MnMgO₂ (space group P3m1, #156)
functional: DFT-PBE
remark: not the ground state
net magnetization: 1.25 Bohr magnetons per atom

Cu₉MnBaP₄ (space group C2/m, #12)
functional: DFT-PBE
ΔEf: -0.24 eV atom⁻¹

RbAgCuBr4 (space group I-4m2)
functional: DFT-PBEsol
DOS within ~0.2 eV of EF: 0.186 states/eV per atom

Ge₃Si₃N₈ (space group Imm2, #44), (100) plane strained biaxially by +0.75%
functional: DFT-PBE
atomic volume: 9.4 Å^3/atom

Sn₃CaSe₂S₂ (space group P4/mmm, #123), (001) plane strained biaxially by -2%
functional: DFT-PBEsol
unit-cell edge length a: 5.716 Å
unit cell dimension c: 5.867 Å
D_calc: 5.355 g/cm^3
average nearest-neighbour interatomic distance: 2.858 Å
d_min(Ca–first shell): 2.858 Å
largest Ca–ligand distance in the first coordination shell: 2.933 Å

MgTi2O5 (space group Cmc21)
functional: rigid-ion Morse (force field)
remark: doubtful: it relaxed to a cell whose proportions differ from the given one's by over 8%
atomic volume: 11.9 Å^3/atom
measured: MgTi2O5 (Cmcm): volume = 11.37 Å³/atom (diffraction)

AlScLa₂O₆ (space group R3̄, #148), (0001) plane strained biaxially by -0.8%
functional: SCAN
remark: doubtful
hole eff. mass (directional harmonic avg.): 1.705 mₑ

CSi₇ (space group Pmm2, #25)
functional: DFT-HSE06
calculated band gap: 0.00 eV

WHfO₅ (space group I4mm, #107)
functional: LAK
remark: doubtful
hole eff. mass (directional harmonic avg.): 1.598 mₑ

In₂NaSr (space group Fm3̄m, #225), -0.8% strain applied along the [110] axis
functional: DFT-PBE
lowest optical phonon frequency at Γ (imaginary shown as negative): 54.61 cm⁻¹

GeSi3O8 (space group P312), P312 order with 38% unlike pairs
functional: HSE06@PBE
calculated band gap: 6.35 eV

W₂Ta (space group Fmmm, #69)
functional: DFT-PBEsol
atomic volume: 16.2 Å^3/atom

Zr₃GeO₈ (space group R3̄m, #166)
functional: DFT-PBEsol
D_calc: 6.292 g/cm^3
average nearest-neighbour interatomic distance: 2.120 Å
unit-cell edge length a: 3.548 Å
unit cell dimension c: 34.44 Å
⟨d⟩ from the Ge site to its 8 NNs: 2.096 Å

GeScGaTe₄ (space group R3m, #160), constrained to the GeScSbTe₄ lattice
functional: PW91
DOS within ~0.2 eV of EF: 0.449 states/eV per atom

Y3NbO7 (space group Cmmm), at 10 GPa
functional: DFT-r2SCAN
atomic volume: 12.7 Å^3/atom

MoWSe₄ (space group P6̄m2, #187), (0001) plane strained biaxially by +2.4%
functional: GFN1-xTB (tight binding)
lowest optical phonon frequency at Γ (imaginary shown as negative): 17.43 cm⁻¹

AlSc₂YN₄ (space group I4/mmm, #139), uniaxial strain ∥ [001]: -3.6%, transverse dimensions constant
functional: DFT-PBE
E_strain: 22.70 meV atom⁻¹
uniaxial stress σ (positive in tension): -18.45 GPa

Ti (space group Fm-3m)
functional: MEAM (force field)
energy difference ΔE with respect to the P6/mmm phase: -95.39 meV atom⁻¹

GaIn₂AlS₆ (space group R3, #146)
functional: MACE-MPA-0 (machine-learned potential)
atomic volume: 20.3 Å^3/atom

SrHf3O6 (space group R32)
functional: DFT-PBEsol
atomic volume: 12.7 Å^3/atom

ZrAl₂SrO₆ (space group P4/mmm, #123)
functional: DFT-PBEsol
conduction-band effective mass: 0.59 mₑ

Ru, under 4 GPa pressure
functional: EAM (force field)
atomic volume: 13.5 Å^3/atom
measured: Ru (P63/mmc) at ambient pressure: volume = 13.55 Å³/atom (diffraction)

GaN (space group F4̄3m, #216), constrained to the FeN lattice
functional: DFT-PBEsol
remark: doubtful; without LO-TO splitting
ω_max(Γ): 723 cm⁻¹
measured: unstrained GaN (P63mc): highest zone-centre phonon = 692 cm⁻¹ (300 K, inelastic x-ray scattering)

Ni2SeTe, sheet
functional: rSCAN
calculated band gap: 0.00 eV